PbO (Pbcm): theory against experiment

Formation energy. Measurements give -217.3 kJ/mol, or -1.126 eV per atom (formation enthalpy, at 298 K), -52.07 kcal/mol, or -1.129 eV/atom (formation enthalpy, yellow, I), -218.1 kJ/mol, or -1.13 eV/atom (formation enthalpy, massicot, 298.15 K) and -217 kJ/mol, or -1.12 eV/atom (formation enthalpy, β, orthorhombic). Calculations give -1.032 eV/atom with HSE06 and -1.078 eV/atom with GGA-PBE.

Cohesive energy. Experiment gives 3.4134 eV per atom (yellow, 0 K). Calculations give 4.11 eV/atom with GGA-PBE.

Volume. Experiment gives 19.08 Å³/atom (diffraction), 19.22 Å³/atom (diffraction) and 19.30 Å³/atom (diffraction). Calculations give 21.74 Å³/atom with HSE06 and 22.41 Å³/atom with GGA-PBE.